Relaxed structures from a DFT study of B on Ti's site in TiO2 (I41/amd)

They can include metastable forms and reference structures, such as a clean host or a free molecule. Learned potentials proposed many of the starting structures, and made any amorphous part.

A periodic cell (BO48Ti23, charge +2, atomic moments summing to 0.9 μB), relaxed in r2SCAN with forces of up to 0.31 eV/Å left:
72
Lattice="0 0 9.58 -7.5551 7.5551 0 -9.4438 -1.8888 4.79" pbc="T T T"
Ti -3.804 2.879 1.189
Ti -7.514 6.328 1.275
O -5.666 2.785 1.624
O -9.342 6.757 1.597
O -7.552 2.704 3.233
O -3.741 2.8 3.183
O -7.53 6.486 3.23
O -11.258 6.596 3.164
Ti -5.591 -0.935 3.582
Ti -5.653 2.821 3.613
Ti -9.428 2.937 3.649
Ti -9.401 6.682 3.618
O -5.588 0.934 3.993
O -1.778 0.978 3.983
O -13.168 4.737 3.978
O -9.393 4.702 4.038
O -5.634 4.709 3.979
O -9.403 0.766 4.059
O -9.484 0.337 5.326
O -5.544 -0.954 5.552
O -9.527 2.729 5.631
O -5.627 2.838 5.585
O -13.366 2.877 5.577
O -9.491 6.605 5.58
Ti -5.637 0.928 5.974
Ti -1.916 0.984 5.983
Ti -13.219 4.745 5.979
Ti -5.625 4.706 5.967
Ti -9.467 4.755 6.044
B -9.95 1.538 6.316
O -7.414 0.836 6.37
O -3.721 0.964 6.414
O -11.362 1.265 6.381
O -11.324 4.667 6.413
O -7.539 4.704 6.402
O -15.131 4.879 6.381
O -9.503 1.197 7.653
O -5.628 0.97 8.022
O -1.817 1.017 7.958
O -13.211 4.759 7.967
O -9.425 4.751 7.988
O -5.662 4.763 7.968
Ti -7.557 0.923 8.189
Ti -7.516 4.619 8.346
Ti -11.35 1.005 8.399
Ti -3.767 0.987 8.397
Ti -15.082 4.73 8.383
Ti -11.336 4.748 8.409
O -7.612 -0.926 8.737
O -7.541 2.808 8.779
O -11.361 2.87 8.843
O -3.766 2.863 8.8
O -11.278 6.639 8.793
O -7.522 6.65 8.945
O -7.638 0.898 10.342
O -15.007 4.719 10.339
O -11.243 0.956 10.366
O -3.681 0.99 10.38
O -7.531 4.614 10.416
O -11.244 4.753 10.402
Ti -7.411 -0.956 10.716
Ti -7.552 2.668 10.815
Ti -11.302 2.872 10.813
Ti -11.227 6.662 10.763
O -9.396 -1.142 11.104
O -5.588 -0.89 11.144
O -13.185 2.834 11.201
O -9.423 2.82 11.256
O -7.503 -0.926 12.722
O -11.301 2.783 12.818
Ti -9.384 -1.148 12.912
Ti -13.206 2.861 13.18
